| Compound | Symmetry | System | expt. | Theory | Result |
|---|---|---|---|---|---|
| FeTlSe2O8 | P321 | - | - | r²SCAN | largest spin moment on one atom 4.170 μB |
| In2GeHfO7 | Cm | -3% equibiaxial strain in (001) | - | GGA-PBEsol | volume 14 Å³ per atom |
| MgB2HfO6 | R-3 | - | - | GGA-PBEsol | elastic Debye temperature 600.8 K |
| In2Ag | P-3m1 | - | - | GGA-PBE | formation energy 0.0 eV per atom |
| ZnHgCdS3 | P3m1 | - | - | GGA-PBEsol | lowest optical phonon at the zone centre (negative if imaginary) 27.16 cm⁻¹ |
| rubidium hexafluoroarsenate(V) | R-3 | - | - | r²SCAN | electron effective mass 0.86 electron masses |
| SiGe7 | Pmm2 | +2.25% shear strain between [100] and [010] | - | GFN1-xTB (tight binding) | energy relative to the unstrained cell 1.056 meV/atom; shear stress 0.627 GPa |
| indium monochloride | Pm-3m | - | - | GW (G₀W₀@PBE) | theoretical smallest direct gap 2.142 eV |
| lithium aluminum disulfide | P3m1 | - | - | MACE-MPA-0 (machine-learned potential) | volume 20 Å³ per atom |
| NiInCo2 | Cmmm | same cell size and shape as Co2PdNi | - | PW91 | density of states within about 0.2 eV of the Fermi level 1.288 states/eV per atom; mean Fermi velocity 2.209 10⁵ m/s; spin polarisation near the Fermi level -65.23 %; largest spin moment on one atom 1.172 μB |
| W5S6Se4 | Cm | - | - | GFN1-xTB (tight binding) | lowest optical phonon at the zone centre (negative if imaginary) 63.43 cm⁻¹ |
| rhombohedral bismuth iron oxide | - | pressure: 15 GPa | - | GGA-PBE | electron effective mass 1.89 electron masses |
| rock-salt TaC | Fm-3m | +1.5% uniaxial strain along [111], other dimensions held | - | GGA-PBEsol | mean distance to the nearest neighbour 2.233 Å; shortest distance from C to its first shell of neighbours 2.233 Å; longest distance from C to its first shell of neighbours 2.233 Å |
| Mo3W2Ta | Pm | - | - | PET-MAD-S 1.6 (machine-learned potential) | volume 16 Å³ per atom |
| T1-phase NaNbO3 | Cmcm | - | NaNbO3 (Pbcm): volume 11.88 Å³/atom (diffraction) | MACE-MPA-0 (machine-learned potential) | volume 12 Å³ per atom |
| Ta3SeI7 | P6_3mc | - | - | PBE+D3(BJ) | lowest optical phonon at the zone centre (negative if imaginary) 19.01 cm⁻¹ |